Computed values

At the r2SCAN+rVV10 level, the K-Na-Li-Bi compound KNa$_{2}$Li$_{2}$Bi$_{4}$ (I4mm) shows an atomic volume of 26.6 Å³ per atom.
At the r²SCAN level, strontium zinc oxysulfide (P6$_{3}$mc) shows an atomic volume of 19.2 Å³ per atom.
According to r2SCAN+rVV10, potassium sulphide (Pnma) has an atomic volume of 29.8 Å³ per atom. In the lab, K2S (Fm-3m) shows a volume of 33.65 Å³/atom (diffraction).
At the r²SCAN level, the rubidium lithium chloride RbLiCl$_{2}$ (Cmcm) shows an atomic volume of 26.8 Å³ per atom.
According to r2SCAN+rVV10, KBeBO$_{3}$ (C2/m) has an atomic volume of 11.8 Å³ per atom.
According to r2SCAN+rVV10, the platinum titanium sulfide Pt$_{2}$TiS$_{6}$ (P$\bar{3}$1m) has an atomic volume of 19.4 Å³ per atom.
According to r²SCAN, BaBO$_{2}$(OH) (P2$_{1}$/c) has an atomic volume of 12.2 Å³ per atom.
According to GGA-PBEsol, the strontium palladium silicide SrPd$_{2}$Si$_{2}$ (I4/mmm) has an atomic volume of 18.1 Å³ per atom.
According to r2SCAN+rVV10, the Y-Sn-Bi compound Y$_{3}$Sn$_{5}$Bi$_{2}$ (Cmmm) has an atomic volume of 26.9 Å³ per atom.
According to r²SCAN, the niobium sulfide Nb$_{8}$S (Amm2) has an atomic volume of 17.6 Å³ per atom.
According to r2SCAN+rVV10, the potassium gold bromide KAuBr$_{4}$ (I4/mcm) has an atomic volume of 32.5 Å³ per atom. When KAuBr4 (P21/c) is measured, the volume is 31.79 Å³/atom (293 K, diffraction).
At the r2SCAN+rVV10 level, CsZrBrCl6 (C2/m) shows an atomic volume of 31.4 Å³ per atom.
According to GGA-PBEsol, the Th-Au-Ga compound ThAu$_{2}$Ga$_{2}$ (I4/mmm) has an atomic volume of 20.0 Å³ per atom.
At the r²SCAN level, the uranium ruthenium boride URuB$_{4}$ (Cmmm) shows an atomic volume of 10.2 Å³ per atom.
According to r²SCAN, the La-Th compound LaTh$_{2}$ (P$\bar{3}$m1) has an atomic volume of 33.1 Å³ per atom.
According to r²SCAN, LaAlSi (I41md) has an atomic volume of 22.9 Å³ per atom.
At the r2SCAN+rVV10 level, Ag$_{2}$InS$_{2}$I (I$\bar{4}$m2) shows an atomic volume of 27.1 Å³ per atom.
According to GGA-PBEsol, KTa4O9F3 (P213) has an atomic volume of 17.3 Å³ per atom.
At the HSE06 level, LN-type zinc metatitanate shows an atomic volume of 10.2 Å³ per atom.
At the r²SCAN level, cesium fluorosilicate (Fm$\bar{3}$m) shows an atomic volume of 19.5 Å³ per atom. In the lab, it shows a volume of 19.52 Å³/atom (diffraction).
According to r2SCAN+rVV10, RhSBr (Pmmn) has an atomic volume of 21.8 Å³ per atom.
At the optB86b-vdW level, tantalum(IV) sulfide (R3m) shows an atomic volume of 19.1 Å³ per atom. Measurements on TaS2 (Fmm2) find a volume of 35.06 Å³/atom (diffraction).
At the r2SCAN+rVV10 level, InGa2Al2Sb5 (R3m) shows an atomic volume of 30.0 Å³ per atom.
At the r²SCAN level, Li$_{3}$GeO (P4/mmm) shows an atomic volume of 12.2 Å³ per atom.
At the vdW-DF3-opt2 level, PbGe$_{4}$Se$_{5}$ (P3m1) shows an atomic volume of 24.4 Å³ per atom.
At the r2SCAN+rVV10 level, ScTe4 (P4/mcc) shows an atomic volume of 31.2 Å³ per atom.
According to r²SCAN, the Sr-Bi compound SrBi (Fm$\bar{3}$m) has an atomic volume of 40.2 Å³ per atom.
According to r²SCAN, zinc phosphorus trisulfide (C2/m) has an atomic volume of 20.8 Å³ per atom.
According to vdW-DF3-opt2, geikielite (magnesium metatitanate) (R$\bar{3}$) has an atomic volume of 10.3 Å³ per atom. When it is measured, the volume is 10.26 Å³/atom (diffraction).
According to r²SCAN, Li2PtF6 (P-31m) has an atomic volume of 10.3 Å³ per atom. In the lab, Li2PtF6 (P21/c) shows a volume of 11.02 Å³/atom (diffraction).
At the r2SCAN+rVV10 level, the calcium hydride Ca$_{2}$H$_{3}$ (P$\bar{3}$m1) shows an atomic volume of 14.2 Å³ per atom.
According to r²SCAN, the tantalum manganese boride TaMn$_{2}$B$_{4}$ (Immm) has an atomic volume of 8.8 Å³ per atom.